Simulation summary

KGeP in P3m1, no. 156 was studied in PET-MAD-S 1.6+D3(BJ) (machine-learned potential), where its E_f equals -0.41 eV/atom. Within rVV10, BiIn3S2Te4 in R3m, no. 160 is found to have a wavenumber of the lowest-lying optical phonon at the Brillouin zone centre (negative if imaginary) of -39.81 cm-1. InZn2Sn in Fm-3m, no. 225 was studied in LDA, where its cell volume per atom equals 19.6 Å³/atom. Within r²SCAN, V2Ru3Zn in P4/mmm, no. 123 (-2.4% strain applied along the [001] axis) (remark: without LO-TO splitting) is found to have a highest Γ-point phonon frequency of 330 cm-1. Within PBEsol+U, AgCuGa2O4 in P-6m2, no. 187 (under 1.5 GPa) is found to have a computed direct band gap of 2.121 eV. KNa3S2 in P-4m2, no. 115 was studied in PBEsol (remark: doubtful), where its mh* (harmonic average over directions) equals 4.155 m0. Ca2Cu2In in Immm, no. 71 was studied in PET-MAD-S 1.6 (machine-learned potential), where its arithmetic mean of the Voigt and Reuss shear moduli equals 23.94 GPa, its E_Hill equals 62.22 GPa, its ν_VRH equals 0.299, its longitudinal sound velocity vl (polycrystalline) equals 4.165 km/s, its shear sound speed (polycrystalline) equals 2.229 km/s and its Debye temperature derived from elastic moduli equals 263.7 K. CaPt3Cu2 in P6/mmm was studied in HSE06, where its computed band-gap energy equals 0.00 eV. Within r²SCAN, MgInAlSe4 in I-4, no. 82 ((110) biaxial strain, ε = +1.5%) is found to have a static dielectric constant κ of 8.2. Within r²SCAN, Fe2Cu3 in I4/mmm, no. 139 is found to have a magnetic moment of 1.16 μ_B/atom. Ti5CN4 in P-6m2, no. 187 was studied in MACE-MPA-0 (machine-learned potential), where its C44 equals 31.84 GPa and its ν_VRH equals 0.343. Experimentally, Ti5CN4 (alloy, Fm-3m) has a Poisson's ratio of 0.212 (298 K, sound velocity). Ge2PtSe2S4 in Cm, no. 8 was studied in rVV10, where its cell volume per atom equals 21.3 Å³/atom. Within DD-RSH-CAM, BaCF in C2/m (-1.2% biaxial strain in the (001) plane) is found to have a computed direct band gap of 6.787 eV. Within PBEsol, Sc3Y2Al2N7 in R-3m is found to have a bulk modulus B of 204 GPa. Within PBEsol+DMFT, HfRu3B in Pm-3m, no. 221 is found to have a computed band-gap energy of 0.00 eV. Within r²SCAN, Li2CdGeS2Te2 in Fmm2 (remark: without LO-TO splitting) is found to have a highest Γ-point phonon frequency of 386 cm-1.